SrNiAuZn (R3m) was studied in LDA (remark: doubtful: it includes the strain energy of another functional's geometry), where its ΔH<sub>f</sub> equals -0.34 eV/atom.
Cu<sub>2</sub>AlBSe<sub>4</sub> (I-4) was studied in SevenNet-l3i5+D3(BJ) (machine-learned potential), where its bulk modulus K equals 73 GPa.
Within HSE06+D3(BJ), YBi<sub>3</sub>Se<sub>4</sub>F<sub>4</sub> (P3m1) is found to have a V/N of 20.4 A^3/atom.
Within HSE06+D3(BJ), PdNb<sub>2</sub>S<sub>4</sub>Se<sub>2</sub> (C2/m) (uniaxially strained by +1% along [010]) is found to have a calculated bandgap energy of 0.00 eV.
Ni<sub>2</sub>AuZn (Cmmm) was studied in vdW-DF3-opt2 (remark: doubtful: the average over energy may be far from the value at the Fermi level itself, and can even change the other way), where its DOS within ~0.2 eV of E<sub>F</sub> equals 0.652 states/eV per atom.
Within r2SCAN, Co4Si (I4/m) (-1% uniaxial strain along [001]) is found to have a V/N of 10.8 A^3/atom.
Ti3Ta2NbCu3Ru3 (Cmm2) was studied in PBEsol, where its lowest zone-centre optic mode frequency (negative when imaginary) equals 66.64 cm^-1.
Within PBEsol, V2Re (P-3m1) is found to have a calculated bandgap energy of 0.00 eV.
Within PBEsol, MgZnSi<sub>2</sub>Sb<sub>3</sub>P (P1) (uniaxially strained by +0.8% along [001]) (remark: without LO-TO splitting) is found to have a top zone-centre optical mode of 424 cm^-1.
Within HSE06+D3(BJ), WTiSe<sub>3</sub>Te (P3m1) ((0001)-plane biaxial strain: -1.5%) is found to have a V/N of 20.0 A^3/atom.
CsK<sub>2</sub>InCl<sub>6</sub> (R-3) was studied in Hartree-Fock, where its Hill shear modulus equals 6.00 GPa, its modulus of elasticity (Hill average) equals 15.61 GPa, its c<sub>11</sub> equals 22.77 GPa, its c<sub>12</sub> equals 10.06 GPa, its c<sub>13</sub> equals 7.73 GPa and its c<sub>33</sub> equals 21.20 GPa.
Mg<sub>2</sub>PtAg (Fm-3m) was studied in PBEsol (remark: without LO-TO splitting), where its top zone-centre optical mode equals 286 cm^-1.
Ca2MgAl2Se6 (P1) was studied in HSE06, where its highest Γ-point phonon frequency of the simulation cell equals 398.9 cm^-1.
Cu<sub>3</sub>Ni<sub>4</sub>Ge<sub>2</sub> (P-3m1) was studied in LDA, where its DOS within ~0.2 eV of E<sub>F</sub> equals 0.567 states/eV per atom.
Within HSE06, MgSeO<sub>4</sub> (Cmcm) (fixed MgMoO<sub>4</sub> cell) is found to have a calculated min. direct gap of 5.041 eV.
Within PET-OMat-S (machine-learned potential), Sc<sub>3</sub>Co<sub>2</sub>Ga (P4/mmm) is found to have a lowest zone-centre optic mode frequency (negative when imaginary) of 96.84 cm^-1.
Mg2AsP7 (P1) was studied in HSE06, where its crystallographic density D<sub>x</sub> equals 2.814 g/cm³, its mean NN distance equals 2.278 Å, its lattice parameter a equals 5.136 Å, its lattice constant b equals 5.202 Å, its lattice parameter c equals 7.601 Å and its P–neighbour distance averaged over the 2 closest atoms equals 2.192 Å.
TiV2Sn (Ama2) was studied in SevenNet-0 (machine-learned potential) (remark: doubtful: the cell is unstable against strain in DFT), where its Hill shear modulus equals 43.47 GPa, its modulus of elasticity (Hill average) equals 118.1 GPa, its Poisson's ratio (Voigt–Reuss–Hill average) equals 0.359, its v<sub>L</sub> (polycrystal) equals 5.330 km/s, its transverse sound velocity v<sub>t</sub> of the polycrystalline aggregate equals 2.502 km/s and its Debye temperature from elastic constants equals 332.4 K.
Within r2SCAN, GaTeS (Cmcm) (at a pressure of 4.5 GPa) (remark: without LO-TO splitting) is found to have a top zone-centre optical mode of 295 cm^-1.
PbO<sub>2</sub> (Pnnm) (at a pressure of 4.5 GPa) was studied in PBEsol, where its V/N equals 13.6 A^3/atom. When PbO2 (P42/mnm) at ambient pressure is measured, the volume is 13.88 Å³/atom (diffraction).
Within r2SCAN, CdHgZn2S4 (R3m) (-4.5% uniaxial strain along [11-20]) is found to have a V/N of 22.1 A^3/atom.
In3N2P (P3m1) (+3% uniaxial strain along [11-20]) was studied in LDA, where its calculated bandgap energy equals 0.00 eV.
Within rVV10, Mo<sub>4</sub>S<sub>3</sub>SeTe<sub>4</sub> (P3m1) ((0001)-plane biaxial strain: +0.8%) is found to have a V/N of 22.8 A^3/atom.
Within optPBE-vdW, LiThNS (R-3m) is found to have a harmonic average of the effective mass of holes over crystal directions of 1.096 m_e, a Hill shear modulus of 48.28 GPa, a modulus of elasticity (Hill average) of 122.3 GPa, a c<sub>11</sub> of 164.5 GPa and a c<sub>12</sub> of 75.03 GPa.
Within PBEsol, TiTa<sub>2</sub>Ge<sub>6</sub> (C222) is found to have a DOS within ~0.4 eV of E<sub>F</sub> of 0.312 states/eV per atom, a Hill shear modulus of 115.6 GPa, a modulus of elasticity (Hill average) of 277.7 GPa, a Poisson's ratio (Voigt–Reuss–Hill average) of 0.201, a v<sub>L</sub> (polycrystal) of 5.568 km/s and a transverse sound velocity v<sub>t</sub> of the polycrystalline aggregate of 3.406 km/s.
CsMgAgS<sub>2</sub> (Cmme) was studied in PET-OMAD-S+D3(BJ) (machine-learned potential), where its bulk modulus K equals 28 GPa.
MgHg<sub>2</sub>Cd<sub>2</sub>S<sub>5</sub> (Imm2) was studied in PBEsol, where its V/N equals 24.5 A^3/atom.
Within PBEsol, Sc<sub>2</sub>Se<sub>3</sub> (R-3c) is found to have a c<sub>13</sub> of 54.92 GPa, a c<sub>33</sub> of 113.1 GPa, a c<sub>44</sub> of 37.89 GPa, a Poisson's ratio (Voigt–Reuss–Hill average) of 0.317, a v<sub>L</sub> (polycrystal) of 4.898 km/s and a transverse sound velocity v<sub>t</sub> of the polycrystalline aggregate of 2.533 km/s.
Within AM05, Nb<sub>2</sub>Ru<sub>3</sub>Co (R-3m) (remark: doubtful: it includes the strain energy of another functional's geometry) is found to have a ΔH<sub>f</sub> of -0.08 eV/atom.
Hf<sub>3</sub>Zn<sub>2</sub>Sn (P4/mmm) was studied in optB88-vdW, where its V/N equals 19.6 A^3/atom.
Within PBEsol, BaAs (P-62m) is found to have a bulk modulus K of 37 GPa.
YIn<sub>3</sub>O<sub>6</sub> (R3) was studied in PBEsol, where its V/N equals 13.1 A^3/atom.